Calculated properties

formula & space group & case & theory & remark & result & observed \\
\hline
monoclinic SrCaPb$_{2}$TeS$_{3}$ & Pm, No. 6 & using the SrCaSn$_{2}$TeS$_{3}$ cell parameters & LC-ωPBE & - & calculated smallest direct gap 6.467 eV & - \\
InGa3Sb4 & Cm & - & r²SCAN & - & formation energy -0.22 eV/atom & - \\
NbTi2Ru3 & P4/mmm & - & PET-OMAD-S (machine-learned potential) & without LO-TO splitting & highest zone-center phonon 338 cm-1 & - \\
tetragonal InAl$_{2}$P$_{2}$As & I$\bar{4}$m2, No. 119 & biaxially strained by -4.5% in the (110) plane & r²SCAN & - & strain normal to the (110) plane 4.325 % & - \\
monoclinic CaPb$_{2}$WO$_{6}$ & C2/m, No. 12 & - & OFR2 & - & hole mass (harmonic mean over directions) 0.807 m_e & - \\
Sc2TiInO & P4/mmm & on the lattice of Sc2TiAlO & LDA+U+SOC & - & density of states within about 0.2 eV of the Fermi level 0.619 states/eV per atom; largest spin moment on one atom 0.698 μB; largest orbital moment on one atom, in size 0.031 μB & - \\
cubic ScRhZn$_{4}$ & F$\bar{4}$3m, No. 216 & +2.4% [001] uniaxial strain, lateral dimensions fixed & PBEsol & - & lowest optical phonon at the zone centre (negative if imaginary) 88.28 cm⁻¹ & - \\
MoPt2-type VPt$_{2}$ & Immm, No. 71 & - & WC & without LO-TO splitting & highest zone-center phonon 238 cm-1 & - \\
trigonal ordered Sn$_{0.25}$Ge$_{0.125}$Si$_{0.625}$ & P3m1, No. 156 & biaxially strained by -0.8% in the (0001) plane & HISS+SOC & doubtful & calculated band gap 0.40 eV & - \\
monoclinic ordered GaBr$_{0.75}$Cl$_{0.25}$ & Cm, No. 8 & - & r²SCAN+D3(BJ) & doubtful: it relaxed to a cell whose proportions differ from the given one's by over 8% & formation energy -0.81 eV/atom & - \\
Li2TlAsS4 & I-42m & - & PBEsol & - & shear modulus (Hill average) 14.22 GPa; Young's modulus (Hill average) 36.98 GPa; elastic constant C11 60.80 GPa; elastic constant C12 33.18 GPa; elastic constant C13 19.04 GPa & - \\
rhombohedral MoHf$_{2}$S$_{6}$ & R$\bar{3}$, No. 148 & - & rVV10 & - & magnetic moment 0.22 μB/atom & - \\
trigonal Ba$_{3}$SrTa$_{2}$O$_{9}$ & P$\bar{3}$m1, No. 164 & biaxially strained by -1% in the (0001) plane & PBEsol & - & lowest optical phonon at the zone centre (negative if imaginary) -106.5 cm⁻¹; mean electronic relative permittivity 4.427; long-wavelength refractive index (mean over directions) 2.104; birefringence (extraordinary less ordinary index) -0.079 & - \\
tetragonal AgInGeO$_{4}$ & I$\bar{4}$, No. 82 & - & HSE06 & - & calculated band gap 2.42 eV & - \\
tetragonal ordered InP$_{0.25}$As$_{0.75}$ & P$\bar{4}$m2, No. 115 & - & PET-OMAD-S (machine-learned potential) & - & shear modulus (Hill average) 26.39 GPa; Young's modulus (Hill average) 68.36 GPa; elastic constant C11 97.59 GPa; elastic constant C12 25.23 GPa; elastic constant C13 44.19 GPa; elastic constant C33 77.77 GPa & - \\
theta-MnN & I4/mmm, No. 139 & biaxially strained by +2.4% in the (001) plane & WC & - & magnetic moment 0.00 μB/atom & - \\
In5AlAs2Sb4 & P3m1 & +2% biaxial strain in the (0001) plane & r²SCAN & without LO-TO splitting & highest zone-center phonon 341 cm-1 & - \\
LaY3C8 & Immm & - & MACE-MPA-0 (machine-learned potential) & - & bulk modulus 103 GPa & - \\
monoclinic AgPO$_{3}$ & C2/m, No. 12 & - & r²SCAN & - & electron effective mass 0.45 m_e & - \\
SnGe3S2Se2 & R3m & at 3 GPa & PET-OMAD-S (machine-learned potential) & - & lowest optical phonon at the zone centre (negative if imaginary) 46.46 cm⁻¹ & - \\
trigonal RbKCd$_{2}$As$_{2}$ & P$\bar{3}$m1, No. 164 & using the RbKCd$_{2}$P$_{2}$ cell parameters & r²SCAN & without LO-TO splitting & highest zone-center phonon 230 cm-1 & - \\
monoclinic Mg$_{3}$PCl$_{3}$ & Pm, No. 6 & - & PBEsol & without LO-TO splitting & highest zone-center phonon 435 cm-1 & - \\
tetragonal Hf$_{5}$Co & P4/mmm, No. 123 & - & r²SCAN & - & volume 19.9 Å³/atom & - \\
monoclinic BaSnO$_{3}$ & C2/m, No. 12 & using the PbSnO$_{3}$ cell parameters & r²SCANh+SOC & - & calculated band gap 3.95 eV & BaSnO3 (phase not stated): band gap 2.99 eV (single crystal, 297 K, indirect, undoped, extrapolated absorption edge, optical absorption) \\
trigonal Th$_{2}$NAsO & P3m1, No. 156 & - & PBE0 & - & calculated smallest direct gap 2.393 eV & - \\
triclinic ordered BeBr$_{1.5}$Cl$_{0.5}$ & P1, No. 1 & - & HSE06+D3 & - & volume 27.5 Å³/atom & - \\
wurtzite AlN & P63mc & -1% uniaxial strain along [0001] & r²SCAN & - & volume 10.3 Å³/atom & unstrained AlN (P63mc): volume 10.43 Å³/atom (diffraction) \\
cubic La$_{3}$CoSn & Pm$\bar{3}$m, No. 221 & biaxially strained by -1.6% in the (111) plane & OFR2 & - & volume 28.0 Å³/atom & - \\
BaPO3 & Fm-3m & - & SevenNet-l3i5 (machine-learned potential) & - & formation energy -1.85 eV/atom & - \\
CsBrF6 & R-3m & +1.5% biaxial strain in the (11-20) plane & PBEsol & without LO-TO splitting & highest zone-center phonon 553 cm-1 & unstrained CsBrF6 (R-3): highest zone-centre phonon 562 cm⁻¹ (powder, Raman) \\
NbO$_{10}$P$_2$Sb & P4mm & - & r²SCAN+D3(BJ)-ATM & doubtful: it includes the strain energy of another functional's geometry & formation energy -2.31 eV/atom & - \\
tetragonal ordered NbW$_{0.25}$Mo$_{0.75}$ & P4/mmm, No. 123 & - & HSE06 & doubtful: it includes the strain energy of another functional's geometry & formation energy -0.11 eV/atom & - \\